Simulation summary

1. NaC (Immm): DD-r²SCANH theoretical band gap 6.65 eV
2. L11 PtCu (R-3m), +1.5% biaxial strain in the (11-20) plane: HSE06 theoretical band gap 0.00 eV
3. SrSbBiO6 (P312), +1.5% uniaxial strain along [11-20]: OFR2 theoretical band gap 1.70 eV
4. Cu4Si2S4TeSe (Cm): M11-L theoretical band gap 0.99 eV
5. L12 FePd3, +4.5% biaxial strain in the (110) plane: HSE06 theoretical band gap 0.00 eV [lab value: unstrained FePd3 (Pm-3m): band gap = 0 eV (a metal, no gap)]
6. HfZrNi4B4 (Cmmm), +2.4% shear strain between [001] and [010]: LDA theoretical band gap 0.00 eV
7. KRb3Pt2H4 (P-4m2), -2.4% uniaxial strain along [100]: ωB97X theoretical band gap 6.84 eV
8. Sr2CaGaN3 (P4/mmm), +3.6% shear strain between [110] and [001]: r²SCAN0 theoretical band gap 1.23 eV
9. Ba3Y (Pmm2): HSE06 theoretical band gap 0.00 eV
10. orthorhombic InS: DSH theoretical band gap 1.78 eV [lab value: band gap = 2.11 eV (orthorhombic, single crystal, 10 K, optical absorption)]
11. Sb2S2Te (R3m): r²SCAN+rVV10 theoretical band gap 0.79 eV
12. La3As2Se (Immm), on the lattice of La3As2S: HSE06 theoretical band gap 0.00 eV
13. V8Rh (I4/mmm), +1.2% uniaxial strain along [001]: PBEsol theoretical band gap 0.00 eV
14. Mg2GaPN4 (Pmn2_1): HSE06 theoretical band gap 4.08 eV
15. CaZn2P2 (P-3m1), +3% uniaxial strain along [11-20]: HSE06 theoretical band gap 1.17 eV
16. Rb3ClBr2 (P-3m1): WC theoretical band gap 4.29 eV
17. Ga2Al3P4As (Imm2), at 8 GPa: AM05 theoretical band gap 1.29 eV
18. RbIn4I5 (I4/m): PBE0+SOC theoretical band gap 2.99 eV
19. ZnWO4 (P2/c), +1.2% uniaxial strain along [001]: evGW0@r²SCAN theoretical band gap 4.92 eV
20. PbSe2 (Pa-3): TASK theoretical band gap 1.16 eV
21. Ba4Ga4Al3Si (I-42m): PBEsol+D3(BJ) theoretical band gap 0.00 eV
22. K2MgGeSe4 (I-42m), +1.2% biaxial strain in the (110) plane: RS-DDH theoretical band gap 3.41 eV
23. Ba4As2HBr (R-3m), -1.5% biaxial strain in the (0001) plane: DSH theoretical band gap 2.50 eV
24. F (P63/m), at 1 GPa: evGW@r²SCAN theoretical band gap 13.91 eV
25. BaSrFe2N6 (Fm-3m): PBEsol+DMFT theoretical band gap 0.00 eV
26. MgLaIrGe2 (I-4m2): HSE03 theoretical band gap 0.00 eV
27. Nb3VC2N2 (Pmm2): HSE06 theoretical band gap 0.00 eV
28. AuGaSe2 (I-42d): r2SCAN theoretical band gap 0.00 eV
29. Na4InI5 (Immm), on the lattice of Na4AgI5: r2SCAN theoretical band gap 2.37 eV
30. zinc-blende BeS (F-43m), -2% uniaxial strain along [110]: HSE12s theoretical band gap 3.92 eV [lab value: unstrained BeS (F-43m): band gap = 5.5 eV]
31. B3 AlP: LDA theoretical band gap 1.42 eV [lab value: band gap = 2.45 eV (300 K)]
32. Ni2CuAl3 (Cmmm), at 20 GPa: r2SCAN theoretical band gap 0.00 eV